First-principles data

As measured, Cs2AgSbCl6 (Fm-3m) has a = 10.713 Å (powder X-ray diffraction).
Q: What does DFT (r2SCAN) give for Cs2AgSbCl6 double perovskite (Fm-3m, #225)?
A: The lattice constant a is 10.69 Å, the mass density is 3.846 g/cm^3 and the average distance from each atom to its closest neighbor is 2.881 Å.

Task: estimate the DFT (r2SCAN) result for InGa2P3 (I-4m2, #119).
Answer: lattice constant a 3.951 Å, cell length c 16.89 Å, mass density 4.374 g/cm^3, average distance from each atom to its closest neighbor 2.401 Å, shortest In–neighbor distance in the first coordination shell 2.522 Å and longest center-to-vertex distance in the In coordination polyhedron 2.522 Å

Task: estimate the DFT (r2SCAN) result for ZnSiN2 (R-3m, #166) (ε_[0001] = +0.5%, uniaxial).
Answer: lattice constant a 2.819 Å, cell length c 14.99 Å, mass density 5.868 g/cm^3, average distance from each atom to its closest neighbor 1.988 Å, shortest Zn–neighbor distance in the first coordination shell 2.205 Å and longest center-to-vertex distance in the Zn coordination polyhedron 2.205 Å

Q: What does hybrid DFT (HSE06) give for Cs3K2AgSb2 (R-3m, #166) (-4.5% biaxial strain parallel to (0001))?
A: The lattice constant a is 6.013 Å, the cell length c is 30.20 Å, the mass density is 4.364 g/cm^3, the average distance from each atom to its closest neighbor is 3.288 Å, the shortest K–neighbor distance in the first coordination shell is 3.565 Å and the longest center-to-vertex distance in the K coordination polyhedron is 3.806 Å.

Measurements on unstrained SiP (Cmc21) find a density of 2.4 g/cm³ (powder).
Task: estimate the r2SCAN+D3(BJ) result for SiP (P-3m1, #164) (-1% biaxial strain parallel to (0001)).
Answer: lattice constant a 3.485 Å, cell length c 7.675 Å, mass density 2.430 g/cm^3, average distance from each atom to its closest neighbor 2.244 Å, shortest P–neighbor distance in the first coordination shell 2.244 Å and longest center-to-vertex distance in the P coordination polyhedron 2.244 Å

Q: What does DFT (PBEsol) give for GdSnN (P4/nmm, #129) (under an applied pressure of 1 GPa)?
A: The lattice constant a is 4.032 Å, the cell length c is 7.668 Å, the mass density is 7.725 g/cm^3, the average distance from each atom to its closest neighbor is 2.529 Å, the shortest Sn–neighbor distance in the first coordination shell is 3.122 Å and the longest center-to-vertex distance in the Sn coordination polyhedron is 3.122 Å.

As measured, AgGaSe2 (chalcopyrite, I-42d) has a density of 5.7 g/cm³ (298 K).
Task: estimate the hybrid DFT (HSE06) result for AgGaSe2 (P3m1, #156).
Answer: lattice constant a 3.771 Å, cell length c 7.143 Å, mass density 6.334 g/cm^3, average distance from each atom to its closest neighbor 2.579 Å and mean separation ⟨d⟩ between gallium and its 6 closest neighbors 2.607 Å

Q: What does DFT (r2SCAN) give for LaGaAl3 (I4mm, #107)?
A: The lattice constant a is 4.299 Å, the cell length c is 11.19 Å, the mass density is 4.650 g/cm^3 and the average distance from each atom to its closest neighbor is 2.726 Å.

Task: estimate the DFT (r2SCAN) result for ordered Sn0.125Si0.875 (I-42m, #121) (-1% biaxial strain parallel to (001)).
Answer: lattice constant a 5.521 Å, cell length c 11.22 Å, mass density 3.062 g/cm^3, average distance from each atom to its closest neighbor 2.373 Å, shortest Sn–neighbor distance in the first coordination shell 2.550 Å and longest center-to-vertex distance in the Sn coordination polyhedron 2.550 Å

Q: What does hybrid DFT (HSE06) give for ordered In0.75Al0.25Sb0.5As0.5 (C2, #5)?
A: The lattice constant a is 13.83 Å, the cell length b is 6.230 Å, the cell length c is 6.223 Å, the mass density is 5.283 g/cm^3, the average distance from each atom to its closest neighbor is 2.596 Å and the β (conventional cell) is 116.3 °.

Experiment gives unstrained WOCl4 (I4) a = 8.48, c = 3.995 Å (crystal structure determination). Experiment gives unstrained WOCl4 (tetragonal, I4) a density of 3.95 g/cm³.
Task: estimate the r2SCAN+rVV10 result for WOCl4 (I4, #79) (-0.5% biaxial strain parallel to (001)).
Answer: lattice constant a 8.386 Å, cell length c 3.905 Å, mass density 4.131 g/cm^3, average distance from each atom to its closest neighbor 2.105 Å, shortest Cl–neighbor distance in the first coordination shell 2.291 Å and longest center-to-vertex distance in the Cl coordination polyhedron 2.291 Å

Task: estimate the DFT (r2SCAN) result for YLuO3 (Pnma, #62) (+3% biaxial strain parallel to (001)).
Answer: lattice constant a 6.030 Å, cell length b 8.502 Å, cell length c 5.439 Å, mass density 7.429 g/cm^3, average distance from each atom to its closest neighbor 2.198 Å and shortest Y–neighbor distance in the first coordination shell 2.226 Å

Measurements on unstrained SiO2 (phase not stated) find a density of 2.65 g/cm³ (crystalline).
Task: estimate the DFT (r2SCAN) result for SiO2 (P21/c, #14) (+0.75% biaxial strain parallel to (100)).
Answer: lattice constant a 8.592 Å, cell length b 5.037 Å, cell length c 10.10 Å, mass density 2.250 g/cm^3, average distance from each atom to its closest neighbor 1.612 Å and shortest O–neighbor distance in the first coordination shell 1.611 Å

Experiment gives Sn (β (white), I41/amd) a density of 7.31 g/cm³ (293 K).
Q: What does DFT (r2SCAN) give for hexagonal diamond Sn?
A: The lattice constant a is 4.629 Å, the cell length c is 7.624 Å, the mass density is 5.574 g/cm^3 and the average distance from each atom to its closest neighbor is 2.839 Å.

Task: estimate the DFT (r2SCAN) result for TiMo2Pt (P42/mmc, #131).
Answer: lattice constant a 4.993 Å, cell length c 4.994 Å, mass density 11.60 g/cm^3 and average distance from each atom to its closest neighbor 2.558 Å

Task: estimate the DFT (r2SCAN) result for Zn3CdO2S2 (C2).
Answer: lattice constant a 11.13 Å, cell length b 5.051 Å, cell length c 5.134 Å, mass density 5.146 g/cm^3, average distance from each atom to its closest neighbor 2.095 Å and β (conventional cell) 115.2 °

Task: estimate the DFT (PBEsol) result for ordered InAs0.5Sb0.5 (C2/m, #12).
Answer: lattice constant a 7.024 Å, cell length b 4.054 Å, cell length c 7.399 Å, mass density 7.086 g/cm^3, average distance from each atom to its closest neighbor 2.876 Å and mean separation ⟨d⟩ between arsenic and its 6 closest neighbors 2.824 Å

Q: What does hybrid DFT (HSE06) give for RbLaTl2I6 (R3, #146)?
A: The lattice constant a is 8.818 Å, the cell length c is 23.20 Å, the mass density is 4.447 g/cm^3 and the average distance from each atom to its closest neighbor is 3.295 Å.

Task: estimate the DFT (r2SCAN) result for InAl2P2Sb (P3m1, #156) (+3.6% biaxial strain parallel to (0001)).
Answer: lattice constant a 4.246 Å, cell length c 10.07 Å, mass density 3.724 g/cm^3, average distance from each atom to its closest neighbor 2.504 Å, shortest In–neighbor distance in the first coordination shell 2.555 Å and longest center-to-vertex distance in the In coordination polyhedron 2.726 Å

Task: estimate the HSE06+D3 result for ordered Ti0.25Zr0.75S0.25Se1.75 (P3m1, #156) (+1% biaxial strain parallel to (0001)).
Answer: lattice constant a 3.744 Å, cell length c 24.83 Å, mass density 4.995 g/cm^3, average distance from each atom to its closest neighbor 2.637 Å, shortest Se–neighbor distance in the first coordination shell 2.589 Å and longest center-to-vertex distance in the Se coordination polyhedron 2.691 Å

Q: What does DFT (r2SCAN) give for Pd2AgGa (P4/mmm, #123)?
A: The lattice constant a is 2.927 Å, the cell length c is 7.095 Å, the mass density is 10.66 g/cm^3 and the average distance from each atom to its closest neighbor is 2.659 Å.

Task: estimate the DFT (PBEsol) result for MgZnO2 (R3m) (-1% biaxial strain in the (0001) plane).
Answer: lattice constant a 3.196 Å, cell length c 31.73 Å, mass density 4.318 g/cm^3, average distance from each atom to its closest neighbor 1.963 Å, shortest Zn–neighbor distance in the first coordination shell 1.964 Å and longest center-to-vertex distance in the Zn coordination polyhedron 1.972 Å

Q: What does DFT (r2SCAN) give for Zn5In2S8 (I-4m2, #119)?
A: The lattice constant a is 7.688 Å, the cell length c is 10.97 Å, the mass density is 4.164 g/cm^3 and the average distance from each atom to its closest neighbor is 2.335 Å.

Task: estimate the r2SCAN+D3(BJ) result for InGaSe2Te (Cm, #8).
Answer: lattice constant a 6.974 Å, cell length b 4.029 Å, cell length c 19.97 Å, mass density 5.602 g/cm^3, average distance from each atom to its closest neighbor 2.557 Å and β (conventional cell) 96.67 °

Q: What does DFT (r2SCAN) give for Mg6SSe5 (C2/m, #12)?
A: The lattice constant a is 6.649 Å, the cell length b is 11.52 Å, the cell length c is 6.647 Å, the mass density is 3.963 g/cm^3, the average distance from each atom to its closest neighbor is 2.679 Å and the β (conventional cell) is 109.5 °.

Task: estimate the DFT (r2SCAN) result for ordered Al2CS0.5Se0.5 (I-4, #82).
Answer: lattice constant a 5.099 Å, cell length c 9.740 Å, mass density 3.186 g/cm^3, average distance from each atom to its closest neighbor 2.080 Å, shortest Se–neighbor distance in the first coordination shell 2.467 Å and longest center-to-vertex distance in the Se coordination polyhedron 2.467 Å

Task: estimate the DFT (r2SCAN) result for ordered CaCuP0.5As0.5 (P-6m2, #187) (ε_[1-100] = -0.8%, uniaxial).
Answer: lattice constant a 4.064 Å, cell length c 7.937 Å, mass density 4.559 g/cm^3, average distance from each atom to its closest neighbor 2.579 Å, shortest P–neighbor distance in the first coordination shell 2.344 Å and longest center-to-vertex distance in the P coordination polyhedron 2.356 Å

Task: estimate the DFT (r2SCAN) result for Mg4PtCu (I422, #97).
Answer: lattice constant a 6.404 Å, cell length c 5.310 Å, mass density 5.426 g/cm^3 and average distance from each atom to its closest neighbor 2.698 Å

Experiment gives Mo2C (hexagonal close-packed, P63/mmc) a density of 9.18 g/cm³.
Q: What does DFT (PBEsol) give for Mo2C (P-31m, #162)?
A: The lattice constant a is 5.184 Å, the cell length c is 4.729 Å, the mass density is 9.229 g/cm^3 and the average distance from each atom to its closest neighbor is 2.090 Å.

Q: What does DFT (r2SCAN) give for CaPbTi2O6 (Amm2, #38)?
A: The lattice constant a is 3.771 Å, the cell length b is 7.574 Å, the mass density is 5.739 g/cm^3 and the average distance from each atom to its closest neighbor is 1.964 Å.

Task: estimate the hybrid DFT (HSE06) result for Li2GaAlO4 (I-4).
Answer: lattice constant a 4.431 Å, cell length c 8.489 Å, mass density 3.479 g/cm^3 and average distance from each atom to its closest neighbor 1.832 Å

Q: What does r2SCAN+D3(BJ) give for HfPbSe3Te (P3m1, #156) (+0.8% biaxial strain parallel to (0001))?
A: The lattice constant a is 3.934 Å, the cell length c is 12.65 Å, the mass density is 7.348 g/cm^3, the average distance from each atom to its closest neighbor is 2.783 Å, the shortest Se–neighbor distance in the first coordination shell is 2.679 Å and the longest center-to-vertex distance in the Se coordination polyhedron is 2.814 Å.